DFT results

Formula, Space group, Case, Functional, Remark, Result, experiment
TiSi₃O₈, "C2, No. 5", -, DFT-PBE, -, E_form -2.76 eV/atom, -
ordered Cd₀.₂₅Zn₀.₇₅S, "P3m1, No. 156", same cell size and shape as MgZn₃S₄, DFT-PBEsol, -, mean distance to the closest neighbouring atom 2.320 Å; average nearest-neighbor distance at the 4-coordinate Cd site 2.460 Å, -
TiTaRuAl, "P4mm, No. 99", -, PET-OMat-S (machine-learned potential), -, bulk modulus 155 GPa, -
GeYSb₃Te₇, "P3m1, No. 156", -, rev-vdW-DF2, -, mean atomic volume 32.0 Å³/atom, -
NaLiY₂S₄, "P1̄, No. 2", P1̄ ordered phase, DFT-HSE06, -, calculated E_gap 2.90 eV, -
Ti₃Al₅, "Pmmm, No. 47", biaxially strained by +3% in the (001) plane, MACE-MPA-0 (machine-learned potential), -, mean atomic volume 16.4 Å³/atom, -
Cd2ZnN2, I4/mmm, -, MACE-MPA-0 (machine-learned potential), -, single-crystal elastic constant C44 12.74 GPa, -
BaCaZr₂O₆, "I4̄2m, No. 121", same cell size and shape as BaSrZr₂O₆, DFT-PBE, -, mean distance to the closest neighbouring atom 2.235 Å; average nearest-neighbor distance at the 8-coordinate Ca site 2.738 Å, -
TiVO₄, "I4̄m2, No. 119", -1.2% [001] uniaxial strain, DFT-PBE, -, "highest spin moment of any atom 0.970 μB; strain energy per atom 0.506 meV atom⁻¹; σ (uniaxial, tension positive) -1.168 GPa", -
Zr₅C₂P₃, "R3̄m, No. 166", -, MACE-MPA-0 (machine-learned potential), -, bulk modulus 163 GPa, -
MgZnSi2N4, P21, -0.8% uniaxial strain along [100], DFT-PBEsol, doubtful, harmonic mean of the directional hole effective masses 1.299 m_0, -
Sr₂TiNbO₆, "P4/mmm, No. 123", biaxially strained by +2.4% in the (100) plane, DFT-PBEsol, -, calculated E_gap 0.00 eV, -
half-Heusler DyNiSb, -, -, DFT-HSE06, -, calculated E_gap 0.00 eV, band gap 0.13 eV (quoted experiment)
Mg2SnSiN4, C2, +3.6% biaxial strain in the (001) plane, DFT-r2SCAN, -, harmonic mean of the directional hole effective masses 4.847 m_0; strain energy per atom 26.62 meV atom⁻¹; direction-averaged in-plane stress σip (positive for tension) 9.569 GPa, -
InGa2AlO6, Cm, +2% biaxial strain in the (010) plane, revPBE+D3(BJ), -, effective mass of electrons 0.25 m_0, -
Pb₂HfRuO₆, "I4/m, No. 87", -, DFT-PBEsol, -, unit-cell parameter a 5.644 Å; lattice parameter c 8.071 Å; theoretical density 10.20 g/cm³; mean distance to the closest neighbouring atom 2.117 Å; smallest first-neighbour distance of hafnium 2.058 Å; longest Hf–neighbour distance in the first coordination sphere 2.059 Å, -